PET-OMat-S (machine-learned potential) run on SrPbPBr, isolated sheet finished: softest optical mode frequency at q = 0 (negative if unstable) = 55.66 1/cm
DFT (LDA) run on CdI2-type PtSe2 finished: D(E) averaged from about 0.2 eV below to about 0.2 eV above EF = 0.258 states/eV per atom, orientationally averaged unscreened plasma frequency = 3.106 eV, ab-plane unscreened plasma frequency = 3.207 eV, free-carrier plasma energy in the c direction = 2.895 eV, ⟨ρλ⟩ (orientational average) = 26.14 10⁻¹⁶ Ω m², ρλ figure of merit for basal-plane transport = 25.41 10⁻¹⁶ Ω m² [experiment: plasma energy = 1.09 eV (in the basal plane, 10 K, Drude-Lorentz fit to infrared conductivity)]
SevenNet-l3i5 (machine-learned potential) run on RuCoNi (I4mm, tetragonal) finished: softest optical mode frequency at q = 0 (negative if unstable) = 137.4 1/cm
HSE06+D3(BJ) run on InAlAsSb (Pmm2) finished: computed E_gap = 0.9 eV
PET-OMAD-S (machine-learned potential) run on orthorhombic InS finished: VRH shear modulus G = 20.23 GPa, Hill-averaged Young's modulus = 50.10 GPa, Voigt-Reuss-Hill Poisson ratio ν_VRH = 0.238, polycrystalline longitudinal elastic wave velocity vl = 3.337 km s⁻¹, transverse elastic wave velocity in the polycrystal = 1.956 km s⁻¹, Debye characteristic temperature from elastic data = 226.8 K
PET-OMat-S (machine-learned potential) run on CdMg4O5 (I-4m2, tetragonal) finished: cell volume per atom = 13 A^3/atom
DFT-PBE run on CdMgW2O8 (P2, monoclinic) finished: density ρ = 7.161 g cm⁻³, mean nearest-neighbour distance = 1.911 Å, unit-cell parameter a = 4.906 Å, lattice constant b = 5.892 Å, c = 5.073 Å, lattice parameter β (conventional cell) = 91.15 deg
MACE-MPA-0 (machine-learned potential) run on In2GaAlO6 (P-6m2, hexagonal) (remark: without LO-TO splitting) finished: highest Γ-point phonon frequency = 685 1/cm